First-principles data

PET-OMAD-S (machine-learned potential) gives TiAu2Al [Fm-3m] an enthalpy of formation of -0.48 eV atom⁻¹. GGA-PBEsol predicts that NbPd6Sb [P4/mmm] has an enthalpy of formation of -0.40 eV atom⁻¹. GGA-PBEsol predicts that Ba2FeAg [R3m] (fixed Ba2FeLi cell) has a density of states within about 0.4 eV of the Fermi energy of 1.359 states/eV per atom and a maximum site-projected spin moment of 2.724 μB. r²SCAN predicts that Mo6Mn4CoPd [I4/mmm] (fixed V6Mn4CoPd cell) (remark: doubtful: the cells may be in different spin or electronic states, so their differences needn't come from the stated change) has a wavenumber of the lowest-lying optical phonon at the Brillouin zone centre (negative if imaginary) of -101.3 cm⁻¹. GGA-PBEsol gives Pb2LaTaO6 [R-3] an electron effective mass m* of 0.46 m₀. Experimentally, unstrained MgSO4 (Pnma) has a highest zone-centre phonon of 1256 cm⁻¹ (powder, Raman spectroscopy). GGA-PBEsol predicts that magnesium sulphate [I-4] (+0.5% strain applied along the [001] axis) (remark: without LO-TO splitting) has a highest phonon wavenumber at q = 0 (without LO–TO splitting) of 1111 cm⁻¹. PBEsol+D3(BJ) gives KCaSb [P4/nmm] a V/N of 35.6 Å3/atom. PET-MAD-S 1.6 (machine-learned potential) gives CdZn3TeS3 [Amm2] an incompressibility of 59 GPa. HSE12s+SOC gives Zr3AgAl3Si2 [P-62m] a V/N of 17.3 Å3/atom. r²SCAN gives Zr2GaC [R-3m] a mass per unit volume of 6.504 g/cm3, a mean nearest-neighbour distance of 2.467 angstrom, a cell length a of 3.331 angstrom, a unit-cell parameter c of 21.05 angstrom and a shortest Ga nearest-neighbor distance of 2.951 angstrom. HISS gives Ti6PdCd [Pm-3] a density of states within about 0.2 eV of the Fermi energy of 0.730 states/eV per atom. GGA-PBEsol predicts that Hf2Zr2TiCrN6 [C2] (remark: not the ground state) has an incompressibility of 268 GPa. HSE06+D3(BJ) predicts that 2H-niobium disulphide [P63/mmc] (+1% strain applied along the [11-20] axis) has a V/N of 17.8 Å3/atom. DFT-LDA gives InZn2 [C2/m] a V/N of 17.3 Å3/atom. HSE predicts that CaMg2Bi2 [P-3m1] has a computed E_g (direct) of 1.073 eV. r²SCAN predicts that Fe2NiPb [F-43m] has an enthalpy of formation of 0.30 eV atom⁻¹. WC predicts that BaSrCaFeO5 [Imm2] (remark: doubtful) has an enthalpy of formation of -2.59 eV atom⁻¹. r²SCAN gives Pb2SnS2Te [P-3m1] a cell length a of 4.319 angstrom, a unit-cell parameter c of 10.56 angstrom, a mass per unit volume of 7.055 g/cm3, a mean nearest-neighbour distance of 3.012 angstrom, a shortest Sn nearest-neighbour distance of 2.950 angstrom and a maximum distance from Sn to its first-shell neighbors of 2.950 angstrom. SevenNet-l3i5 (machine-learned potential) gives ScPd5Sb [P4/mmm] an incompressibility of 130 GPa. Measurements on V3Sn (cubic, Pm-3n) find a formation enthalpy of -66.9 kJ/mol (298 K). PET-OMat-S (machine-learned potential) gives V3Sn [P4/mmm] an enthalpy of formation of -0.04 eV atom⁻¹. r²SCAN predicts that ordered Mg0.25Zn0.75Te [P-43m] ((110) in-plane biaxial strain of +3%, no out-of-plane cell relaxation) has an ε_s of 10.6. GGA-PBEsol predicts that Pb2MgSnTe4 [R-3m] has an elastic stiffness constant C13 of 35.93 GPa, an elastic stiffness constant C33 of 68.54 GPa, an elastic stiffness constant C44 of 36.30 GPa, a VRH Poisson's ratio of 0.273, a longitudinal sound speed in the polycrystalline material of 3.341 km s⁻¹ and a polycrystalline shear wave velocity of 1.868 km s⁻¹. rVV10 predicts that LuScTi4Co6 [I4/mmm] (under an applied pressure of 5 GPa) has a density of states within about 0.4 eV of the Fermi energy of 0.877 states/eV per atom, a spin polarisation in the vicinity of the Fermi level of 13.83 % and a maximum site-projected spin moment of 0.802 μB. MACE-MPA-0 (machine-learned potential) predicts that Cs4AgI3 [Cmmm] (under an applied pressure of 2 GPa) has a V/N of 49.3 Å3/atom. r2SCAN+rVV10 predicts that WTe3Se8 [R-3m] (at 3 GPa) has a cell length a of 7.779 angstrom, a unit-cell parameter c of 17.25 angstrom, a mass per unit volume of 6.604 g/cm3, a mean nearest-neighbour distance of 2.628 angstrom, a shortest Te nearest-neighbour distance of 2.781 angstrom and a maximum distance from Te to its first-shell neighbors of 2.782 angstrom. HSE predicts that YPtP [P-6m2] has a V/N of 18.9 Å3/atom. GGA-PBEsol predicts that LaTiNi2Zn [I-4m2] has an incompressibility of 107 GPa. r²SCAN gives Ca2YMg3 [P4/mmm] a computed band gap of 0.00 eV. r²SCAN predicts that MnP-type nickel monosilicide ([010] axis strained by +2.25%, remaining dimensions unchanged) has a mean nearest-neighbour distance of 2.273 angstrom, a shortest Ni nearest-neighbour distance of 2.273 angstrom and a maximum distance from Ni to its first-shell neighbors of 2.727 angstrom. PET-OMAD-S (machine-learned potential) gives LiMgIrSn [F-43m] an enthalpy of formation of -0.47 eV atom⁻¹. MS-PBEl gives NiCuZnAl [P4mm] (fixed PdCuZnAl cell) a density of states within about 0.2 eV of the Fermi energy of 0.357 states/eV per atom and an average v_F of 8.026 10⁵ m/s. GGA-PBEsol gives Sr4Au4In3Ag [P1] an incompressibility of 54 GPa.